DFT results

| Formula | Symmetry | System | Functional | Calculated energy band gap [eV] | experimental value |
|---|---|---|---|---|---|
| Zn2NCl | No. 156 | +3% biaxial strain in the (0001) plane | DFT-HSE06 | 1.17 | unstrained Zn2NCl (Pna21): band gap 3.21 eV |
| CuPt-ordered GaInAs2 | - | -1.5% biaxial strain in the (0001) plane | PBEsol0 | 0.75 | Ga0.5In0.5As (alloy): band gap 0.8 eV (polycrystal, 100 K, direct, n = 5e16 to 2.5e18 cm-3, photoconductivity) |
| PbCa3F8 | No. 65 | -1.5% biaxial strain in the (001) plane | HSE06@PBE | 6.52 | - |
| Y2GeSiO7 | No. 8 | +3% uniaxial strain along [001], other dimensions held | rSCAN | 5.02 | - |